{"compound": "PtCu", "space_group": "P4mm", "system": "(110) facet, 5.8 Å thick film", "method": "DFT (LDA)", "electronic density of states near the Fermi level (within about 0.2 eV) [states/eV per atom]": 0.933}
{"compound": "Si2N2O", "space_group": "Cmc21", "system": "(010) surface, 8.3 Å film", "method": "DFT (LDA)", "valence band maximum below the vacuum level [eV]": 6.83}
{"compound": "lithium thioantimonite (Li₃SbS₃)", "space_group": "R3̄", "system": "Sbᵢ⁰, supercell of 28 atoms", "method": "DFT-PBEsol", "max. displacement of host atoms [Å]": 2.650}
{"compound": "CdZn₂S₃", "space_group": "I4̄m2", "method": "DFT-PBE", "atomic volume [A^3/atom]": 21.9}
{"compound": "Hf₃ZrTi₂N₆", "space_group": "C2/m", "method": "DFT-PBEsol", "atomic volume [A^3/atom]": 10.8}
{"compound": "ordered Sn₀.₅Ge₀.₅Sb₂Te₄", "space_group": "C2/m", "system": "ultrathin sheet, 1L nanosheet", "method": "HSE06@PBE", "E_vac − E_CBM [eV]": 3.98}
{"compound": "TaNb2P3", "space_group": "P-6m2", "system": "(11-20) surface, 8.3 Å film", "method": "DFT-PBE", "work function φ [eV]": 4.09}
{"compound": "RuNiAl3", "space_group": "I4mm", "method": "DFT-PBEsol", "lowest optical phonon frequency at Γ (imaginary shown as negative) [cm^-1]": 155.7}
{"compound": "full-Heusler NbFe₂Al", "system": "Nb_{Al}⁰, 32 atoms per supercell, pure elements as reference", "method": "optB86b-vdW", "remark": "doubtful", "defect formation enthalpy ΔHf [eV]": 1.99}
{"compound": "InGaO₃", "space_group": "R3̄", "system": "(0001) facet, 14.1 Å thick film", "method": "DFT-PBE", "E_vac − E_CBM [eV]": 4.32}
{"compound": "Zr₂GaSb", "space_group": "Amm2", "system": "(010) facet, 3.9 Å thick film", "method": "DFT-PBEsol", "electronic density of states near the Fermi level (within about 0.2 eV) [states/eV per atom]": 1.300}
{"compound": "In₆GaSb", "space_group": "P6̄m2", "system": "Hᵢ⁰, 24 atoms per supercell, pure elements as reference", "method": "DFT-PBE", "defect formation enthalpy ΔHf [eV]": 0.48}
{"compound": "La₂LuAlO₆", "space_group": "C2/m", "method": "DFT-PBEsol", "one-third of the trace of the high-frequency dielectric tensor": 4.838, "directionally averaged long-wavelength refractive index": 2.200}
{"compound": "tetragonal iron telluride", "space_group": "P4/nmm", "system": "ultrathin sheet, 2 layers thick", "method": "PBE+D3(BJ)", "electronic density of states near the Fermi level (within about 0.2 eV) [states/eV per atom]": 0.568, "spin polarization near EF [%]": 9.09, "highest spin moment of any atom [μ_B]": 1.999}
{"compound": "ordered AsSbSe₀.₅Te₂.₅", "space_group": "Pm", "system": "ultrathin sheet, 1L nanosheet", "method": "hybrid DFT (HSE06)", "remark": "doubtful", "valence band maximum below the vacuum level [eV]": 4.96}
{"compound": "GaAlO₃", "space_group": "R3̄", "system": "(0001) facet, 17.9 Å thick film", "method": "DFT-PBEsol", "valence band maximum below the vacuum level [eV]": 6.54}
{"compound": "ordered Si₀.₅Sn₀.₃₇₅Ge₀.₁₂₅", "space_group": "Pm3̄m", "method": "DFT-PBEsol", "calculated VBM–CBM gap [eV]": 0.00}
{"compound": "Co3Ir", "space_group": "Imm2", "method": "DFT-PBE", "electronic density of states near the Fermi level (within about 0.4 eV) [states/eV per atom]": 1.134, "spin polarization near EF [%]": -25.56, "highest spin moment of any atom [μ_B]": 1.697, "Drude ħω_p (rms average over x, y and z) [eV]": 4.928, "⟨ρλ⟩ (orientational average) [10⁻¹⁶ Ω m²]": 7.710, "mixing energy relative to Co and Ir in the P63/mmc structure [meV atom⁻¹]": -14.76}
{"compound": "Ge₅Si", "space_group": "Imm2", "method": "DFT (r2SCAN)", "formation energy from the elements [eV per atom]": 0.01}
{"compound": "stishovite (silica)", "space_group": "P4₂/mnm", "system": "V_{Si}⁰, -3.6% biaxial strain in the (001) plane, 24-atom supercell", "method": "DFT (r2SCAN)", "M_tot per cell [μ_B]": 3.967, "highest spin moment of any atom [μ_B]": 0.566}
{"compound": "Ba2LiOsO6", "space_group": "Fm-3m", "method": "DFT-PBEsol", "highest spin moment of any atom [μ_B]": 0.000}
{"compound": "LaNiSi", "space_group": "I41md", "system": "(110) surface, 5.9 Å film", "method": "PW91", "work function φ [eV]": 2.91}
{"compound": "Y₃AlN₄", "space_group": "R3̄m", "system": "Ge_{N} (next to 6 Y), 1 out of 16", "method": "DFT-PBE", "remark": "doubtful: it includes the strain energy of another functional's geometry", "energy of substitution [eV]": 6.03}
{"compound": "Si₃C", "space_group": "P3m1", "system": "O_{C}, 1 out of 9", "method": "GFN1-xTB (tight binding)", "electronic density of states near the Fermi level (within about 0.4 eV) [states/eV per atom]": 0.170}
{"compound": "GeSb2Te4", "space_group": "R3m", "system": "sheet, 1 layer", "method": "optB88-vdW", "remark": "doubtful", "valence band maximum below the vacuum level [eV]": 5.33}
{"compound": "Ti4Si3Ge", "space_group": "Cmmm", "method": "DFT (LDA)", "electronic density of states near the Fermi level (within about 0.4 eV) [states/eV per atom]": 0.602}
{"compound": "B19 WIr", "system": "(100) facet, 11.1 Å thick film", "method": "WC", "electronic density of states near the Fermi level (within about 0.2 eV) [states/eV per atom]": 0.746}
{"compound": "cubic vanadium carbide", "method": "DFT-PBEsol", "electronic density of states near the Fermi level (within about 0.2 eV) [states/eV per atom]": 0.544, "mean carrier speed at the Fermi energy [10⁵ m/s]": 4.794}
{"compound": "TiNbO₄", "system": "thin (100)-oriented layer, t_film ≈ 10 Å, surface ∥ parent {110}_tet, S replacing the outermost O", "method": "AM05", "net magnetization [μB/atom]": 0.05}
{"compound": "half-Heusler ScAuSn", "space_group": "F-43m", "experiment": "volume 22.04 Å³/atom (diffraction)", "method": "SevenNet-l3i5 (machine-learned potential)", "atomic volume [A^3/atom]": 23.1}
{"compound": "ordered Ga₀.₅Al₀.₅As₀.₂₅P₀.₇₅", "space_group": "Fmm2", "method": "GFN1-xTB (tight binding)", "atomic volume [A^3/atom]": 22.0}
{"compound": "LaNiZn", "space_group": "P-62m", "system": "(10-10) surface, 18.9 Å film", "method": "DFT-PBE", "surface energy per unit area [J/m²]": 1.13}